DFT results

When Heusler MnPd₂Sn is calculated with AM05, the formation energy per atom is -0.39 eV per atom.
We ran r2SCAN, corrected for spin-orbit coupling on C15 TaV₂ (Fd-3m) and found that its formation energy per atom is -0.13 eV per atom.
We ran revPBE+D3 on GeLi₂Zn (F-43m) and found that its formation energy per atom is -0.44 eV per atom.
In the lab, Pt3V (I4/mmm) shows a formation enthalpy of -110 kJ/mol (direct synthesis calorimetry at 1473 K). We ran r2SCAN meta-GGA on D022 Pt₃V and found that its formation energy per atom is -0.52 eV per atom.
Experimentally, YOs2 (P63/mmc) has a formation enthalpy of -74.4 kJ/mol (powder, direct synthesis calorimetry at 1473 K). When C14 YOs2 (P63/mmc) is calculated with rVV10, the formation energy per atom is -0.32 eV per atom.
We ran HSE06+D3 on NaCl-type PYb and found that its formation energy per atom is -1.47 eV per atom.
When BaO₁₁V₆ (P6₃/mmc) is calculated with HSE06 hybrid DFT, the formation energy per atom is -2.78 eV per atom.
We ran optB88-vdW on hexagonal B₂Re and found that its formation energy per atom is -0.39 eV per atom.
Measurements on Cl2Ni (R-3m) find a formation enthalpy of -305.3 kJ/mol (298 K). We ran B3LYP on CdCl2-type Cl₂Ni (R-3m) (remark: it relaxed far from the starting structure) and found that its formation energy per atom is -1.19 eV per atom.
When CKN (Fm-3m) is measured, the formation enthalpy is -113 kJ/mol (298 K). We ran GGA-PBE on antiferroelectric CKN and found that its formation energy per atom is -0.27 eV per atom.
When antiperovskite CMgNi₃ is calculated with r2SCAN+rVV10, the formation energy per atom is -0.10 eV per atom.
We ran rVV10 on AgNbO3 (Pbcm) and found that its formation energy per atom is -2.05 eV per atom.
Experiment gives NbFe2 (P63/mmc) a formation enthalpy of -61.4 kJ/mol (C14). When C14 Laves phase NbFe2 (P63/mmc) is calculated with HSEsol, the formation energy per atom is 0.04 eV per atom.
Experiment gives CaGeO3 (triclinic, P-1) a formation enthalpy of -1285.3 kJ/mol (298 K). We ran GGA-PBE on orthorhombic CaGeO₃ perovskite and found that its formation energy per atom is -2.21 eV per atom.
We ran r2SCAN+D4 on CdEuGeSe₄ (Ama2) and found that its formation energy per atom is -1.04 eV per atom.
Experiment gives LaSi2 (I41/amd) a formation enthalpy of -44.4 kcal/mol (298 K). We ran rev-vdW-DF2 on α-ThSi2-type LaSi₂ and found that its formation energy per atom is -0.68 eV per atom.
We ran BLYP on rhombohedral AgO₃Ta (R3c) and found that its formation energy per atom is -2.12 eV per atom.
When RhSn₂ (I4/mcm) is calculated with GGA-PBEsol, the formation energy per atom is -0.44 eV per atom.
When half-Heusler NiSnZr is calculated with HSE06 hybrid DFT, the formation energy per atom is -0.80 eV per atom.
When OU (Fm-3m) is calculated with HSE06, corrected for spin-orbit coupling, the formation energy per atom is -2.61 eV per atom.
Measurements on Tl2SeO4 (Pnma) find a formation enthalpy of -0.935 eV/atom (298 K). When Tl2SeO4 (Pnma) is calculated with vdW-DF2, the formation energy per atom is -0.94 eV per atom.
When kosmochlor (CrNaO₆Si₂) is calculated with DFT-LDA, the formation energy per atom is -2.76 eV per atom.
As measured, GeMg2 (Fm-3m) has a formation enthalpy of -120 kJ/mol (most negative of the published measurements). When antifluorite GeMg₂ (Fm-3m) is calculated with revPBE+D3, the formation energy per atom is -0.28 eV per atom.
In the lab, F3Sc (Pm-3m) shows a formation enthalpy of -1629.2 kJ/mol (298 K). When ReO3-type F₃Sc is calculated with GGA-PBEsol, the formation energy per atom is -3.97 eV per atom.